First-principles data

NbPd (space group P4/mmm) / DFT (LDA) (remark: without LO-TO splitting) / highest Γ-point phonon frequency: 210 cm^-1
Hf2 S3 Se3 Sn1 (space group P3m1, trigonal) / DFT (LDA) / calculated bandgap: 0.00 eV
orthorhombic antimony(III) selenide (space group Pnma, orthorhombic), uniaxially strained by +2% along [001] / rVV10 / mean atomic volume: 29.1 Å3/atom [lab value: unstrained Sb2Se3 (Pnma): volume 27.09 Å³/atom (diffraction)]
Au2 In4 Ni1 (space group R-3m, rhombohedral), in the PdAu2In4 lattice / PET-OMat-S (machine-learned potential) / lowest zone-centre optic mode frequency (negative when imaginary): 42.75 cm^-1
Ca3ZnO4 (space group Cmmm), -1.6% uniaxial strain along [001] / rigid-ion Morse (force field) / E(ε) − E(0): 1.357 meV per atom / uniaxial normal stress (compression negative): -2.163 GPa
Ge1 Hf1 Mo1 (space group Pnma, orthorhombic), uniaxially strained by +1.5% along [010] / vdW-DF3-opt2 / electronic density of states near the Fermi level (within about 0.4 eV): 0.462 states/eV per atom / E(ε) − E(0): 1.421 meV per atom / uniaxial normal stress (compression negative): 2.019 GPa
Cs1 Cu1 S1 (space group P63/mmc, hexagonal) / DFT-r2SCAN / effective mass of electrons: 0.42 mₑ
Ca3GaO (space group Pm-3m), +0.8% biaxial strain in the (001) plane / DFT-r2SCAN (remark: doubtful: the k-mesh, or the interpolation on it, may be too coarse; without LO-TO splitting) / highest Γ-point phonon frequency: 321 cm^-1
As1 F1 O1 (space group Pna21, orthorhombic) / rVV10 (remark: doubtful: it relaxed to a cell whose proportions differ from the given one's by over 8%) / lowest zone-centre optic mode frequency (negative when imaginary): 54.71 cm^-1
Br1 Cl1 F8 Li2 (space group P-4, tetragonal) / DFT (LDA) (remark: doubtful) / directionally averaged hole effective mass (harmonic mean): 5.230 mₑ
S3 Se5 Sn3 Ti1 (space group P3m1, trigonal) / r²SCAN+rVV10 / lowest zone-centre optic mode frequency (negative when imaginary): 15.55 cm^-1
La1 Ni1 Y2 (space group P4mm, tetragonal) / DFT (LDA) / electronic density of states near the Fermi level (within about 0.2 eV): 1.483 states/eV per atom / average vF: 2.595 10⁵ m/s